First-principles data

MoPt<sub>9</sub> [P-6m2] | PET-MAD-S 1.6 (machine-learned potential) (remark: without LO-TO splitting) | top optical phonon: 240 cm-1
body-centered cubic Nb | MEAM (force field) | shear modulus (Hill average): 31.96 GPa | Young's modulus (Hill average): 90.32 GPa | elastic constant C11: 243.1 GPa | elastic constant C12: 138.2 GPa | elastic constant C44: 22.66 GPa | Poisson's ratio (Hill average): 0.413; vs experimental value: shear modulus 37.5 GPa (bcc), Young's modulus 103.4 GPa (bcc), C11 246 GPa (bcc), C12 132 GPa (single crystal, 298 K), C44 28.4 GPa (single crystal, 298 K), Poisson's ratio 0.39 (bcc)
MgY2Te4 [P-6m2], +1% biaxial strain in the (0001) plane | DFT-PBE | volume: 41.4 Å³/atom
wurtzite HgTe [P63mc] | DFT-PBE | bulk modulus: 34 GPa; vs experimental value: HgTe (zincblende, F-43m): bulk modulus 43 GPa
HfZrAlN<sub>3</sub> [P3m1] | DFT-PBEsol | density of states within about 0.4 eV of the Fermi level: 0.178 states/eV per atom
Mg6GaSb [Pmm2], on the lattice of Ag6GaSb | DFT-PBEsol | mean distance to the nearest neighbour: 2.854 Å | mean distance from the Mg site to its 12 nearest neighbours: 2.919 Å
Mg<sub>2</sub>SO [P4/mmm] | DFT-PBEsol (remark: without LO-TO splitting) | top optical phonon: 483 cm-1
PtCu<sub>2</sub> [C2/m] | DFT (LDA) (remark: doubtful: it includes the strain energy of another functional's geometry) | energy of formation: -0.05 eV/atom
Ag<sub>2</sub>CuSn [P3m1] | DFT-r2SCAN | density of states within about 0.2 eV of the Fermi level: 0.286 states/eV per atom | mean Fermi velocity: 11.13 10⁵ m/s
hcp Rh, +2.4% uniaxial deformation along [11-20], cell otherwise fixed | SCAN | calculated band gap: 0.00 eV; vs experimental value: unstrained Rh (phase not stated): band gap 0 eV (a metal, no gap)
InGaAs2 [Cm] | PET-OMat-S (machine-learned potential) | volume: 26.6 Å³/atom
CaAgCoAs<sub>2</sub> [I-4m2], under biaxial strain of -1.5% in the (110) plane | DFT-PBEsol (remark: not the ground state) | volume: 18.0 Å³/atom
LiLa2TaO6 [P21/c] | DFT-PBE | calculated smallest direct gap: 4.069 eV
InSe, nanosheet | DFT-PBEsol | lattice constant a: 3.997 Å | mean distance to the nearest neighbour: 2.642 Å | height between the outermost atoms: 5.344 Å
Pr<sub>2</sub>CuO<sub>4</sub> [I4/mmm], ε_[100] = -3%, uniaxial | DFT-PBEsol | spin polarisation near the Fermi level: 96.00 % | largest spin moment on one atom: 1.688 μB | uniaxial stress, positive in tension: -6.444 GPa; vs experimental value: unstrained Pr2CuO4 (I4/mmm): ordered moment 0.4 μB (for Cu, neutron scattering)
Lu<sub>2</sub>ScAlO<sub>6</sub> [I4/m], at 8 GPa | mBJ | mean electron mass: 0.93 m_e
Ga4TeSe2S [R3m] | PBE+D3(BJ) | energy of formation: -0.50 eV/atom
Ge5Si2C [P3m1], +1% biaxial strain in the (0001) plane | DFT-PBE | calculated band gap: 0.00 eV
Bi<sub>2</sub>Te<sub>3</sub>, nanosheet | BLYP (remark: without LO-TO splitting) | top optical phonon: 130 cm-1
beta-HgS [F-43m], constrained to the CdS lattice | DFT-HSE06 | calculated smallest direct gap: 0.302 eV; vs experimental value: HgS (F-43m): optical gap 0.54 eV (film, absorption edge from transmission and reflection)
Co<sub>4</sub>SiGe<sub>3</sub> [R3] | DFT-PBEsol | calculated band gap: 0.00 eV
LaFeAl<sub>2</sub>O<sub>6</sub> [R32], constrained to the LaLuAl<sub>2</sub>O<sub>6</sub> lattice | DFT-PBE | mean distance to the nearest neighbour: 1.987 Å | mean distance from the Fe site to its 3 nearest neighbours: 2.039 Å
HfTaC2 [P4/mmm] | DFT-r2SCAN | bulk modulus: 292 GPa
Hf<sub>10</sub>MnSb<sub>5</sub> [I422] | DFT-PBE | volume: 21.1 Å³/atom